Simulation summary

TlAlF4 [P4/mmm] by rSCAN (remark: doubtful: it includes the strain energy of another functional's geometry) -> relative energy vs. the I4/mcm polymorph 1.22 meV atom⁻¹
ZrPtS4, sheet by SCAN -> ionization potential 6.37 eV
PtSn4 [Ccce] by r2SCAN -> lattice parameter a 6.464 Å, cell length b 11.47 Å, unit cell dimension c 6.462 Å, volumetric mass density 9.290 g/cc, mean distance to the closest neighbouring atom 2.803 Å, shortest Pt nearest-neighbour distance 2.803 Å; vs experiment: a = 6.421, b = 11.359, c = 6.377 Å (orthorhombic PtSn4 type, single crystal, 300 K, Ccca setting, single-crystal X-ray diffraction, on the paper's own axes)
ScInGa2O6 [P-3m1] by LDA -> theoretical direct gap Eg,dir 2.374 eV
wurtzite AlAs by PBE+D3(BJ) -> theoretical band gap 1.71 eV; vs experiment: AlAs (F-43m): band gap = 2.16 eV
tetragonal strontium zinc germanide (SrZn2Ge2) [I4/mmm, No. 139], +1% biaxial strain parallel to (001) by SevenNet-0 (machine-learned potential) -> E_strained − E_unstrained 0.632 meV atom⁻¹, average in-plane stress (tensile positive) 0.474 GPa
WMo2 [P-3m1], +1.2% biaxial strain in the (0001) plane by EAM (force field) -> mean atomic volume 16.0 Å3/atom
GeSiO4 [P321], +2% biaxial strain in the (0001) plane, other dimensions held by PET-OMat-S (machine-learned potential) -> E_strained − E_unstrained 3.154 meV atom⁻¹, average in-plane stress (tensile positive) 1.416 GPa
trigonal indium aluminum nitride (In5AlN6) [P3m1, No. 156] by GFN1-xTB (tight binding) -> mean atomic volume 16.5 Å3/atom
monoclinic Ge4HfSnO8 [P2/m, No. 10] by PBEsol -> directionally averaged hole effective mass (harmonic mean) 1.230 m0
rhombohedral CrNiC2O6 [R-3, No. 148] by PBE -> formation energy -1.28 eV per atom
orthorhombic MgAgCu intermetallic [Imma, No. 74], ε_[010] = -2%, uniaxial by EAM (force field) -> mean atomic volume 17.4 Å3/atom